Within HSE, SrCs2F4 (space group I4/mmm) (2 GPa) is found to have a lattice constant a of 4.679 Å, a lattice constant c of 14.74 Å, a density of 4.419 g/cm³, a mean distance to the nearest neighbour of 2.482 Å, a shortest distance from F to its first shell of neighbours of 2.339 Å and a longest distance from F to its first shell of neighbours of 2.385 Å.

MgCaPH (space group R-3m) (biaxially strained by -1% in the (11-20) plane) was studied in HSE03, where its calculated smallest direct gap equals 2.921 eV, its energy relative to the unstrained cell equals 1.264 meV/atom and its mean in-plane stress, positive in tension equals -1.111 GPa.

Within PET-OMat-S (machine-learned potential), AlInCu2Au2Ti2 (space group P-4m2) is found to have a formation energy of -0.3 eV per atom.

AgLaMgP2 (space group P3m1) was studied in r²SCAN, where its density equals 5.017 g/cm³, its mean distance to the nearest neighbour equals 2.670 Å, its lattice constant a equals 4.269 Å, its lattice constant c equals 6.986 Å and its mean distance from the Ag site to its 4 nearest neighbours equals 2.624 Å.

In3AlAs4 (space group Pmm2) was studied in DFT-LDA, where its volume equals 26 Å³ per atom.

SnInCu (space group F-43m) was studied in HSE12, where its calculated band gap equals 0.0 eV.

KAlH2 (space group Cmcm) was studied in HSE, where its density equals 1.446 g/cm³, its mean distance to the nearest neighbour equals 1.944 Å, its lattice constant a equals 5.464 Å, its lattice constant b equals 12.27 Å, its lattice constant c equals 4.664 Å and its mean distance from the K site to its 6 nearest neighbours equals 2.776 Å.

Within GGA-PBEsol, Ni2HfLaGe2 (space group P-3m1) is found to have a bulk modulus of 121 GPa.

half-Heusler RuTaSb was studied in DD-RSH-CAM, where its calculated band gap equals 1.1 eV.

Within PET-OMat-S (machine-learned potential), KRb2CsH4 (space group P4/mmm) (biaxially strained by -1.5% in the (001) plane) is found to have a lowest optical phonon at the zone centre (negative if imaginary) of 41.94 cm⁻¹.

GaIn2Zr (space group P4/mmm) was studied in PET-OMAD-S (machine-learned potential), where its shear modulus (Hill average) equals 41.21 GPa, its Young's modulus (Hill average) equals 107.4 GPa, its elastic constant C11 equals 148.0 GPa, its elastic constant C12 equals 54.83 GPa, its elastic constant C13 equals 73.47 GPa and its elastic constant C33 equals 121.4 GPa.

Tl2AgKO2 (space group Cm) was studied in DFT-LDA, where its calculated smallest direct gap equals 0.839 eV.

Within HSEsol, BaCsCO3F (space group P-6m2) is found to have a calculated smallest direct gap of 5.810 eV.

Hf2Sn (space group Cmmm) (-1% biaxial strain in the (100) plane) was studied in r²SCAN, where its volume equals 21 Å³ per atom.

BiAuCa2 (space group Fm-3m) (biaxially strained by -1.5% in the (001) plane) was studied in HSE, where its calculated band gap equals 0.0 eV.

WNi2 (space group P6/mmm) was studied in GGA-PBEsol, where its elastic Debye temperature equals 411.6 K.

Within PET-OMat-S (machine-learned potential), In2NaI2Cl (space group C2/c) (remark: doubtful: the cell and its end members may not have kept one structure) is found to have an energy of mixing from NaIn2I3 and NaIn2Cl3 in the Immm structure of -1.866 meV/atom.

Cu2Ga (space group P-3m1) was studied in PET-OMAD-S (machine-learned potential), where its volume equals 12 Å³ per atom.

Within HSE, Li2InGaSe4 (space group I-4) (at 1.5 GPa) is found to have a calculated smallest direct gap of 2.957 eV.

Within r²SCAN, CdCaBaS3 (space group Cmcm) is found to have a volume of 26 Å³ per atom.

Within WC, Sc2O2ClI (space group P4mm) is found to have a volume of 19 Å³ per atom.

Si2N2O (space group Cmc2_1) was studied in GGA-PBEsol, where its volume equals 12 Å³ per atom. Experiment gives it a volume of 11.70 Å³/atom (diffraction).

Al5N4Sb (space group R3m) was studied in HSE, where its density of states within about 0.2 eV of the Fermi level equals 0.070 states/eV per atom.

ZnMn3Te4 (space group R3m) was studied in r²SCAN (remark: not the ground state; without LO-TO splitting), where its highest zone-center phonon equals 205 cm⁻¹.

Within r²SCAN, In3Ru2Ta3 (space group P-62m) (remark: doubtful) is found to have a resistivity from phonons at 300 K (in the basal plane) of 376.4 μΩ cm, a resistivity from phonons at 300 K (along c) of 185.5 μΩ cm, an electron-phonon coupling constant λ of 0.840 and an electrons' mean free path at 300 K of 2.095 nm.

GaCdSbSe (space group R3m) (biaxially strained by -3% in the (0001) plane) was studied in r²SCAN, where its energy relative to the unstrained cell equals 18.89 meV/atom and its mean in-plane stress, positive in tension equals -3.496 GPa.

Within HLE16, AuBa2N (space group R-3m) is found to have a calculated smallest direct gap of 1.762 eV.

Within GGA-PBEsol, Ti3Si (space group I4/mmm) (using the Ti3Ge cell parameters) is found to have a lowest optical phonon at the zone centre (negative if imaginary) of 173.5 cm⁻¹, a resistivity from phonons at 300 K (in the basal plane) of 45.53 μΩ cm, a resistivity from phonons at 300 K (along c) of 64.85 μΩ cm, an electron-phonon coupling constant λ of 0.537 and an electrons' mean free path at 300 K of 2.731 nm.

BiNa2CsBr6 (space group R3) was studied in GGA-PBEsol, where its calculated smallest direct gap equals 3.597 eV.

Within r2SCAN+D3(BJ), GaIn5Se3S3 (space group P3m1) (biaxially strained by +1.5% in the (0001) plane) is found to have a lattice constant a of 3.958 Å, a lattice constant c of 24.41 Å, a density of 4.898 g/cm³, a mean distance to the nearest neighbour of 2.567 Å, a shortest distance from In to its first shell of neighbours of 2.541 Å and a longest distance from In to its first shell of neighbours of 2.795 Å.

Within GGA-PBEsol, Nb2PbO6 (space group C2/m) is found to have a lowest optical phonon at the zone centre (negative if imaginary) of 54.54 cm⁻¹, a mean electronic relative permittivity of 5.252 and a long-wavelength refractive index (mean over directions) of 2.292. Experiment gives Nb2PbO6 (phase not stated) a refractive index of 2.4 (at 671 nm, least principal value).

MgBa5 (space group P4/mmm) was studied in DFT-LDA, where its calculated band gap equals 0.0 eV.